r2SCAN run on Sb4Ta2O11 (P-1), +1.5% (001) biaxial strain finished: calculated smallest direct gap = 3.104 eV
r2SCAN run on cadmium manganese oxide Cd2MnO3 (P-3m1) finished: magnetic moment = 0.83 μB per atom
MGGAC run on SO2 (Aea2) finished: calculated band gap = 3.13 eV
PBEsol run on strontium gold indium germanide SrAuIn2Ge (I4mm) finished: formation energy = -0.51 eV per atom
r2SCAN+SOC run on Y-Cd compound YCd3 (Cmcm), at 2 GPa finished: density of states within about 0.2 eV of the Fermi level = 0.506 states/eV per atom
PBEsol run on Mn2Co4Pd (R3m) finished: formation energy = 0.10 eV per atom
GAM run on Zr5TaGe4 (P4/m), +2% biaxial strain in the (001) plane, other dimensions held (remark: doubtful: the k-mesh, or the interpolation on it, may be too coarse) finished: density of states within about 0.2 eV of the Fermi level = 0.597 states/eV per atom
r2SCAN+rVV10 run on Ni-Co-Pt compound NiCo6Pt (P-6m2) finished: density of states within about 0.2 eV of the Fermi level = 0.552 states/eV per atom, spin polarisation near the Fermi level = -53.25 %, largest spin moment on one atom = 1.972 μB, orbital moment of the most magnetic element = 0.053 μB
PBEsol run on calcium zinc arsenide CaZn2As2 (P4/nmm) finished: volume = 20.0 Å³ per atom; vs experiment: CaZn2As2 (P-3m1): volume 21.03 Å³/atom (diffraction)
HSE06 run on GeCSi6 (Cmm2) (remark: doubtful) finished: calculated band gap = 0.38 eV
PBEsol+D3(BJ) run on C12H9NOS2 (P2_1/c), at 2 GPa finished: electron effective mass = 3.68 electron masses
HISS run on ordered Hf0.5Ti0.5Zr2Sn2 (P4/m) finished: calculated band gap = 0.00 eV
SevenNet-l3i5 (machine-learned potential) run on Pr2O2S (praseodymium oxysulfide) (P-3m1), +1% (11-20) biaxial strain finished: volume = 19.6 Å³ per atom
PBEsol run on ordered Ge0.375Sn0.375Si0.25 (Cm), +1.5% (001) biaxial strain finished: volume = 26.5 Å³ per atom
r2SCAN run on Ba4BiTe2Br (I4/mmm) finished: bulk modulus = 27 GPa
PBEsol run on Zr-Ta compound Zr2Ta5 (I4/mmm) finished: volume = 18.9 Å³ per atom
MACE-MPA-0 (machine-learned potential) run on scandium titanium nitride Sc2Ti3N4 (P-3m1), -1% (0001) biaxial strain finished: energy relative to the unstrained cell = 3.400 meV/atom, mean in-plane stress, positive in tension = -4.892 GPa
PBEsol run on radium lanthanum osmium oxide Ra2LaOsO6 (Fm-3m), +3% (001) biaxial strain, out-of-plane dimension fixed finished: density of states within about 0.2 eV of the Fermi level = 0.207 states/eV per atom, spin polarisation near the Fermi level = 53.98 %, largest spin moment on one atom = 1.943 μB, energy relative to the unstrained cell = 26.17 meV/atom, mean in-plane stress, positive in tension = 8.430 GPa
rev-vdW-DF2 run on TaW3SSe7 (P3m1), -1.5% uniaxial strain along [11-20], other dimensions held finished: density of states within about 0.4 eV of the Fermi level = 0.229 states/eV per atom, energy relative to the unstrained cell = 3.074 meV/atom, uniaxial stress, positive in tension = -2.923 GPa
PET-OMat-S (machine-learned potential) run on Hf-Nb-Co compound Hf2NbCo9 (R-3m) finished: volume = 12.7 Å³ per atom
r2SCAN+D3(BJ) run on 1T-tin diselenide (P-3m1) finished: bulk modulus = 32 GPa
HSE06 run on Li2Se2BiPS2 (Pm) (remark: doubtful: it includes the strain energy of another functional's geometry) finished: formation energy = -0.61 eV per atom
PET-OMat-S+D3(BJ) (machine-learned potential) run on Te2I (C2/m) finished: formation energy = -0.19 eV per atom
r2SCAN run on tetragonal scheelite BiVO4 (I41/a) finished: calculated band gap = 2.39 eV
PBEsol run on indium calcium germanide In2CaGe (Fm-3m) finished: lowest optical phonon at the zone centre (negative if imaginary) = 86.81 cm⁻¹
r2SCAN run on calcium hafnium nitride CaHfN2 (I4_1/amd) finished: volume = 12.9 Å³ per atom
PBEsol run on Pt-Fe compound Pt3Fe4 (I4/mmm) finished: density = 14.64 g/cm³, mean distance to the nearest neighbour = 2.503 Å, lattice constant a = 2.842 Å, lattice constant c = 22.71 Å, mean distance from the Pt site to its 8 nearest neighbours = 2.679 Å
HISS run on praseodymium nickel silicide PrNiSi (P4/nmm) finished: calculated band gap = 0.00 eV
PBEsol run on thortveitite (scandium disilicate), at 3 GPa finished: electron effective mass = 1.87 electron masses
PBEsol run on Nb-Zr-V-Bi compound Nb3Zr3VBi2 (P-62m) finished: formation energy = -0.14 eV per atom
PBEsol run on Sr2OTe (P4/nmm), at 2 GPa finished: volume = 25.5 Å³ per atom
rSCAN run on Ge6SiC (P3m1) (remark: doubtful: it includes the strain energy of another functional's geometry) finished: formation energy = 0.34 eV per atom